Computed values

We ran r2SCAN+U on Li₂ZnSiO₄ [I4̄2m] (spin-unpolarized) and found that its ρ_calc is 3.56 g/cm^3.

When BiO2 [I41/a] is calculated with r2SCAN+D4, the total magnetic moment per atom is 0.00 μB/atom.

We ran r2SCAN+U on RbFe(SO₄)₂ [C2/m] and found that its formation energy per atom is -1.77 eV atom⁻¹.

We ran PBE on SrSiF₆ [R3̄] and found that its V/N is 16.9 Å^3/atom.

We ran r2SCAN+rVV10 on BaIr₂Si₂ [P2₁/c] and found that its ρ_calc is 9.42 g/cm^3, its formation energy ΔEcp relative to the most competing phases is -126 meV/atom, its crystal binding energy relative to isolated atoms is 6.35 eV atom⁻¹ and its N(EF) is 0.31 per eV per atom.

We ran vdW-DF-cx on Li4NbSe2Cl3 [R3m] and found that its formation energy per atom is -1.63 eV atom⁻¹.

When K2RhS2 [Immm] is calculated with HSE06, the ρ_calc is 3.33 g/cm^3.

When Tl₂HfCl₆ [Fm3̄m] is calculated with r2SCAN, the ρ_calc is 5.24 g/cm^3, the formation energy ΔEcp relative to the most competing phases is -91 meV/atom and the crystal binding energy relative to isolated atoms is 3.82 eV atom⁻¹. Measurements on it find a density of 5.25 g/cm³.

When NbMo4SiB2 [I4/mcm] is calculated with r2SCAN, the calculated Eg is 0.00 eV.

When Li₇N₂F [Cmmm] is calculated with r2SCANh, the V/N is 10.2 Å^3/atom.

When CeNBr₃ [F222] is calculated with r2SCAN, the ρ_calc is 2.75 g/cm^3, the formation energy ΔEcp relative to the most competing phases is 42 meV/atom and the crystal binding energy relative to isolated atoms is 4.28 eV atom⁻¹.

When Ca₂Sc₂CSb₂ [I4/mmm] is calculated with r2SCAN+rVV10, the total magnetic moment per atom is 0.00 μB/atom.

When Mg₃TeS₂ [Pnma] is calculated with r2SCAN, the V/N is 26.9 Å^3/atom.

We ran r2SCAN on half-Heusler LiCdP [F4̄3m] and found that its total magnetic moment per atom is 0.00 μB/atom.

We ran r2SCAN+U on MoSi₂O₅(AsO₄) [Ccc2] and found that its V/N is 13.2 Å^3/atom.

We ran PBE on ScW₂CoB₄ [Immm] and found that its total magnetic moment per atom is 0.00 μB/atom.

We ran r2SCAN on Na2AgYCl6 [R-3] and found that its total magnetic moment per atom is 0.00 μB/atom.

When Re2RuC [P-6m2] is calculated with r2SCAN, the ρ_calc is 16.69 g/cm^3, the crystal binding energy relative to isolated atoms is 7.28 eV atom⁻¹ and the N(EF) is 0.42 per eV per atom.

When Ti2SI2 [P-3m1] (no spin) is calculated with rev-vdW-DF2, the V/N is 23.5 Å^3/atom.

When Li2Sr3Fe4O11 [Cmmm] is calculated with r2SCAN+U (remark: the magnetic order is undecided), the total magnetic moment per atom is 0.00 μB/atom.

We ran r2SCAN on Sr₄MnTe₅ [R3̄m] and found that its ρ_calc is 4.95 g/cm^3, its formation energy ΔEcp relative to the most competing phases is 59 meV/atom and its crystal binding energy relative to isolated atoms is 3.87 eV atom⁻¹.

We ran r2SCAN on LaMn₂Be₂ [I4/mmm] and found that its ρ_calc is 5.14 g/cm^3, its crystal binding energy relative to isolated atoms is 3.50 eV atom⁻¹ and its N(EF) is 0.565 per eV per atom.

When LiLuSi₂O₆ [C2/c] is calculated with G₀W₀@r2SCAN, the offset of the lowest direct bandgap above the fundamental bandgap in one-shot GW before excitonic corrections is 0.00 eV.

We ran r2SCAN+rVV10 on Cd₃PCl₃ [Pm3̄m] and found that its ρ_calc is 4.95 g/cm^3, its formation energy ΔEcp relative to the most competing phases is 58 meV/atom and its crystal binding energy relative to isolated atoms is 2.56 eV atom⁻¹. In experiments on Cd3PCl3 (trigonal, P-3), the density is 4.4 g/cm³ (powder, measured density).

We ran PBE on CsCl-type GdMg and found that its V/N is 28.2 Å^3/atom. When it is measured, the volume is 27.96 Å³/atom (diffraction).

When HgCdO₂ [R3̄m] is calculated with r2SCANh, the calculated minimum direct energy gap is 1.74 eV and the ρ_calc is 8.78 g/cm^3.

We ran r2SCAN+rVV10 on Y(CO₃)(OH)·H₂O [Cmc2₁] and found that its total magnetic moment per atom is 0.00 μB/atom.

We ran PBE on CaLa₄As₂Te [I4/mcm] and found that its ρ_calc is 6.23 g/cm^3, its formation energy ΔEcp relative to the most competing phases is 80 meV/atom, its crystal binding energy relative to isolated atoms is 4.52 eV atom⁻¹ and its N(EF) is 0.81 per eV per atom.

When Gd₂O₃ [Fddd] is calculated with PBE, the V/N is 17.5 Å^3/atom. Measurements on Gd2O3 (Ia-3) find a volume of 15.70 Å³/atom (diffraction).

We ran PBEsol on LiCu3 [P4/mmm] and found that its formation energy per atom is 0.01 eV atom⁻¹.

We ran r2SCAN+U on NaMnBr3 [R-3] and found that its ρ_calc is 3.79 g/cm^3 and its formation energy ΔEcp relative to the most competing phases is 20 meV/atom.

We ran r2SCAN on CeMo₂Fe₁₀ [Immm] and found that its total magnetic moment per atom is 1.74 μB/atom.